Computed values

Crystal, Symmetry, experiment, Theory, Volume per atom [Å³/atom]
trigonal Sc2InAl3N6, "P31m, No. 157", -, PET-OMat-S (machine-learned potential), 12.8
rhombohedral Zn2HfGeO6, "R3, No. 146", -, MACE-MPA-0+D3(BJ) (machine-learned potential), 10.7
orthorhombic ordered Zn0.5Cd0.5Te0.5Se0.5, "Pmm2, No. 25", -, PBE+U+D3(BJ), 28.4
monoclinic FeNi2B3, "C2/m, No. 12", -, PET-OMat-S (machine-learned potential), 8.0
chalcopyrite-type ZnGeP2, -, volume = 20.05 Å³/atom (diffraction), SevenNet-0 (machine-learned potential), 20.5
chalcopyrite AgGaSe2, -, volume = 24.42 Å³/atom (diffraction), revPBE+D3(BJ), 25.2
monoclinic HfTiMoN3, "Pm, No. 6", -, MACE-MPA-0 (machine-learned potential), 10.7
orthorhombic ordered Mg0.5Zn0.5O, "Cmmm, No. 65", -, PBE+D3(BJ), 12.5
rhombohedral MgSnAs2, "R3m, No. 160", -, PBEsol, 27.5
monoclinic ordered AlP0.25As0.5Sb0.25, "Cm, No. 8", -, GFN1-xTB (tight binding), 22.3
half-Heusler ScAuSn, F-43m, volume = 22.04 Å³/atom (diffraction), PET-OMAD-S (machine-learned potential), 22.0
rhombohedral ordered Cd0.5Zn0.5Te0.25Se0.75, "R3m, No. 160", -, PET-OMAD-S (machine-learned potential), 26.6